DFT results

Ru3CdAl4 (Pmmm) | HSEsol | mean density of states in a window of roughly ±0.2 eV centred on EF: 0.241 states/eV per atom
HfZrS3Te (P3m1), +1.5% biaxial strain in the (0001) plane, other dimensions held | rVV10 | mean density of states in a window of roughly ±0.2 eV centred on EF: 0.236 states/eV per atom | ΔE vs. the undeformed cell: 4.186 meV atom⁻¹ | direction-averaged in-plane stress σip (positive for tension): 1.844 GPa
Nb3TiRh2 (P4mm), on the lattice of Hf3TiRh2 | DFT-r2SCAN | mean density of states in a window of roughly ±0.2 eV centred on EF: 1.115 states/eV per atom
Nb4Cr (I4/m) | DFT-PBEsol | mean density of states in a window of roughly ±0.2 eV centred on EF: 1.233 states/eV per atom | Voigt–Reuss–Hill shear modulus: 23.53 GPa | E_VRH: 67.82 GPa | single-crystal elastic constant C11: 238.6 GPa | single-crystal elastic constant C12: 178.1 GPa | single-crystal elastic constant C13: 156.1 GPa
SrRhSn (P4/nmm) | DFT (LDA) (remark: doubtful: the result may owe much to the strain of another method's geometry) | mean density of states in a window of roughly ±0.2 eV centred on EF: 0.853 states/eV per atom
In4NPAs2 (P3m1), +1.5% biaxial strain in the (10-10) plane | r2SCAN+SOC | mean density of states in a window of roughly ±0.2 eV centred on EF: 0.083 states/eV per atom | ΔE vs. the undeformed cell: 4.004 meV atom⁻¹ | direction-averaged in-plane stress σip (positive for tension): 1.743 GPa
NiCuAl2 (R3m) | r2SCAN+rVV10 | mean density of states in a window of roughly ±0.2 eV centred on EF: 0.413 states/eV per atom | mean Fermi speed: 5.302 10⁵ m/s
W5Ag (Cmmm), -1% biaxial strain in the (001) plane | HISS | mean density of states in a window of roughly ±0.2 eV centred on EF: 0.447 states/eV per atom | ΔE vs. the undeformed cell: 5.672 meV atom⁻¹ | direction-averaged in-plane stress σip (positive for tension): -5.821 GPa
CaPdSn (P4/nmm), on the lattice of CaNiSn | DFT-PBEsol | mean density of states in a window of roughly ±0.2 eV centred on EF: 0.598 states/eV per atom
V2TaSn (Cmcm), -1.5% biaxial strain in the (001) plane | BLYP | mean density of states in a window of roughly ±0.2 eV centred on EF: 0.920 states/eV per atom
Hf3Zn (P4/mmm) | LAK | mean density of states in a window of roughly ±0.2 eV centred on EF: 0.840 states/eV per atom | mean Fermi speed: 3.209 10⁵ m/s
HfV3Ga2C2 (P3m1), on the lattice of HfV3Al2C2 | DFT (LDA) | mean density of states in a window of roughly ±0.2 eV centred on EF: 0.501 states/eV per atom
Ta3Ge4Si2 (C222) | DFT (LDA) | mean density of states in a window of roughly ±0.2 eV centred on EF: 0.348 states/eV per atom
AuBPAs (Pmm2) | DFT-r2SCAN | mean density of states in a window of roughly ±0.2 eV centred on EF: 0.190 states/eV per atom | mean Fermi speed: 7.595 10⁵ m/s | directionally averaged bare plasma frequency: 4.253 eV | ρ0λ averaged over transport directions: 21.30 10⁻¹⁶ Ω m²
AuAsTe4 (C2/m) | SCAN+rVV10 | mean density of states in a window of roughly ±0.2 eV centred on EF: 0.449 states/eV per atom
ZrCu2Ni2Ga (Imm2), -0.5% biaxial strain in the (001) plane | vdW-DF | mean density of states in a window of roughly ±0.2 eV centred on EF: 0.720 states/eV per atom
Mn3Ge (Fm-3m) | vdW-DF-cx | mean density of states in a window of roughly ±0.2 eV centred on EF: 0.998 states/eV per atom | mean Fermi speed: 1.889 10⁵ m/s | spin polarization near the Fermi level: 40.73 % | largest local magnetic moment (spin contribution): 2.793 Bohr magnetons; vs experimental value: Mn3Ge (P63/mmc): ordered moment = 2.5 μB (for Mn, roughly, at 100 K, by neutron diffraction, on a powder)
AuPd2Sn (P3m1) | DFT-PBEsol | mean density of states in a window of roughly ±0.2 eV centred on EF: 0.490 states/eV per atom | mean Fermi speed: 5.247 10⁵ m/s | Voigt–Reuss–Hill shear modulus: 15.27 GPa | E_VRH: 44.06 GPa | single-crystal elastic constant C11: 129.9 GPa | single-crystal elastic constant C12: 113.2 GPa
VAu (P4/nmm) | DFT-PBEsol | mean density of states in a window of roughly ±0.2 eV centred on EF: 1.172 states/eV per atom | mean Fermi speed: 2.401 10⁵ m/s | spin polarization near the Fermi level: 10.64 % | Voigt–Reuss–Hill shear modulus: 43.49 GPa | E_VRH: 121.3 GPa | single-crystal elastic constant C11: 217.3 GPa
BaAgCu (P-6m2) | vdW-DF2 | mean density of states in a window of roughly ±0.2 eV centred on EF: 0.389 states/eV per atom | mean Fermi speed: 5.859 10⁵ m/s
YZn5 (P6/mmm) | DFT-PBEsol | mean density of states in a window of roughly ±0.2 eV centred on EF: 0.323 states/eV per atom | directionally averaged bare plasma frequency: 5.086 eV | bare in-plane plasma frequency ωp,ab: 4.778 eV | ħω_p,c: 5.652 eV | ρ0λ averaged over transport directions: 14.24 10⁻¹⁶ Ω m² | basal-plane ρλ: 15.23 10⁻¹⁶ Ω m²
Ti4ZrRh (P4/mmm) | DFT-r2SCAN | mean density of states in a window of roughly ±0.2 eV centred on EF: 0.882 states/eV per atom | directionally averaged bare plasma frequency: 3.772 eV | bare in-plane plasma frequency ωp,ab: 4.254 eV | ħω_p,c: 2.547 eV | ρ0λ averaged over transport directions: 12.46 10⁻¹⁶ Ω m² | basal-plane ρλ: 9.833 10⁻¹⁶ Ω m²
HfTaNbMo3 (Cmm2), on the lattice of TiTaNbMo3 | DFT-r2SCAN | mean density of states in a window of roughly ±0.2 eV centred on EF: 0.821 states/eV per atom | directionally averaged bare plasma frequency: 7.293 eV | ρ0λ averaged over transport directions: 6.543 10⁻¹⁶ Ω m²
MoNi3 (P6_3/mmc) | r2SCAN+rVV10 | mean density of states in a window of roughly ±0.2 eV centred on EF: 0.965 states/eV per atom
AuInSn2 (P4mm) | r2SCAN+D3(BJ)-ATM | mean density of states in a window of roughly ±0.2 eV centred on EF: 0.401 states/eV per atom
Nb2VZn (P4/mmm) | DFT-HSE06 | mean density of states in a window of roughly ±0.2 eV centred on EF: 0.622 states/eV per atom | mean Fermi speed: 4.471 10⁵ m/s
NiTi (P2_1/m), +2% uniaxial strain along [100], other dimensions held | DFT-HSE06 | mean density of states in a window of roughly ±0.2 eV centred on EF: 0.310 states/eV per atom | mean Fermi speed: 3.889 10⁵ m/s | ΔE vs. the undeformed cell: 4.094 meV atom⁻¹ | uniaxial tensile stress (negative in compression): 4.631 GPa
Mo5Sn (Cmmm), on the lattice of Ta5Sn | DFT-HSE06 | mean density of states in a window of roughly ±0.2 eV centred on EF: 0.808 states/eV per atom
ordered MoGe0.5Si1.5 (C2) | DFT-r2SCAN | mean density of states in a window of roughly ±0.2 eV centred on EF: 0.206 states/eV per atom | directionally averaged bare plasma frequency: 1.772 eV | ρ0λ averaged over transport directions: 58.11 10⁻¹⁶ Ω m²
Ti6Sc2O (P-3m1) | DFT-PBEsol | mean density of states in a window of roughly ±0.2 eV centred on EF: 1.043 states/eV per atom | Voigt–Reuss–Hill shear modulus: 54.20 GPa | E_VRH: 139.2 GPa | single-crystal elastic constant C11: 174.0 GPa | single-crystal elastic constant C12: 80.74 GPa | single-crystal elastic constant C13: 64.32 GPa
Zn3Ag (P-6m2), on the lattice of Au3Ag | DFT-r2SCAN (remark: doubtful) | mean density of states in a window of roughly ±0.2 eV centred on EF: 0.323 states/eV per atom | mean Fermi speed: 9.827 10⁵ m/s
In5Ga (C2/m) | BEEF-vdW | mean density of states in a window of roughly ±0.2 eV centred on EF: 0.406 states/eV per atom